Simulation summary

At the SevenNet-0 (machine-learned potential) level, ordered Ba0.5Ca0.5HfO3 [Pmm2] shows an atomic volume of 14.5 Å³/atom. According to PBE+U, Ca1 Cu1 F6 Ni1 [P-31c] has a lattice parameter a of 5.271 Å and a lattice constant c of 9.887 Å. According to r2SCAN+rVV10, Br2 H4 Mn1 O2 [C2/m] (remark: not the ground state) has a net spin moment of 0.56 μ_B/atom. At the LDA level, ordered Ga0.25Al0.75P0.75As0.25 [R3m] (+2.4% uniaxial strain along [0001]) shows a conduction-band effective mass of 0.33 m_e. At the revPBE level, Au1 Li1 O8 Re2 [I-4] (remark: doubtful: it includes the strain energy of another functional's geometry) shows a formation enthalpy of -1.20 eV per atom. According to PBEsol, B4 Ir5 [P63/mmc] (+1% biaxial strain in the (0001) plane) has an ε⊥ (normal to the (0001) plane) of -1.539 %. According to SevenNet-0 (machine-learned potential), Hf2 K1 O6 Y1 [P4/mmm] has a softest optical mode frequency at q = 0 (negative if unstable) of -148.4 cm⁻¹. At the LDA level, Bi1 La2 O6 Ti1 [P4/mmm] shows a ρ_calc of 7.385 g/cc, an average nearest-neighbor distance ⟨dNN⟩ of 2.141 Å, a lattice parameter a of 4.171 Å, a lattice constant c of 8.152 Å and an average Bi-site bond length (6 nearest neighbors) of 2.134 Å. At the MACE-MPA-0 (machine-learned potential) level, MnSnSe3 [R3] (+1% uniaxial strain along [0001]) shows an elastic strain energy of 0.365 meV atom⁻¹ and a uniaxial stress (tension positive) of 0.464 GPa. At the r2SCAN+D3(BJ) level, Hg2ClI [I4mm] (+3% uniaxial strain along [110]) (remark: without LO-TO splitting) shows a highest-frequency Γ mode without LO–TO splitting of 252 cm⁻¹. According to HSE06@PBE, 6H-ZnS [P63mc] (+1.6% biaxial strain in the (0001) plane) has a calculated bandgap of 3.24 eV. Experiment gives unstrained ZnS (6H, P63mc) a band gap of 3.84 eV. According to r2SCAN, MnCoSi [Pnma] has a calculated bandgap of 0.00 eV. At the PBE0 level, ordered Sn0.25Ge0.75Se [Pm] shows a calculated bandgap of 1.77 eV. At the PBEsol level, Ge3 Pt1 Si1 Ti3 [Pm] (on the lattice of PtNi3SiGe3) shows an average nearest-neighbor distance ⟨dNN⟩ of 2.454 Å and an average Ti-site bond length (10 nearest neighbors) of 2.591 Å. According to MACE-MPA-0 (machine-learned potential), Fe2 Mn1 Ni3 [C2/m] (-1% uniaxial strain along [100]) has an elastic strain energy of 0.720 meV atom⁻¹ and a uniaxial stress (tension positive) of -1.986 GPa. According to PBE, Ta2NbN3 [Cm] (+1% biaxial strain in the (001) plane) (remark: doubtful) has an electronic density of states near the Fermi level (within about 0.2 eV) of 0.049 states/eV per atom. According to B3PW91, ordered InAs0.5P0.5 [P3m1] (-1% biaxial strain in the (0001) plane) has a calculated bandgap of 1.03 eV. According to PBE+D4, ordered AlTe0.5Se0.5 [R3m] has a softest optical mode frequency at q = 0 (negative if unstable) of 54.60 cm⁻¹. According to r2SCAN+rVV10, Ni [Im-3m] has an electronic density of states near the Fermi level (within about 0.2 eV) of 1.109 states/eV per atom, a mean magnitude of the group velocity on the Fermi surface of 3.862 10⁵ m/s, a spin polarization P close to the Fermi level of -71.90 % and a maximum site-projected spin moment of 0.676 Bohr magnetons. In experiments on Ni (Fm-3m), the ordered moment is 0.6 μB (for Ni, reduced to saturation at 0 K). At the WC level, La4B2N5 [C2/m] (+1.6% uniaxial strain along [100]) shows an electronic density of states near the Fermi level (within about 0.4 eV) of 0.144 states/eV per atom. According to PBEsol, Ge2 N4 Si1 [Cc] (+3.38% shear strain between [010] and [001]) has a conduction-band effective mass of 0.30 m_e. At the PBEsol level, ordered PbZr0.5Ti0.5O3 [P4mm] (+1.6% biaxial strain in the (001) plane) shows an elastic strain energy of 3.951 meV atom⁻¹ and an average in-plane normal stress (+ tensile, − compressive) of 3.038 GPa. According to PBEsol, 4H-Ge (+2% biaxial strain in the (0001) plane, other dimensions held) has an average in-plane normal stress (+ tensile, − compressive) of 3.100 GPa. According to AM05, Fe1 Mn2 O6 Sn1 [R3] (remark: not the ground state) has a calculated bandgap of 0.00 eV.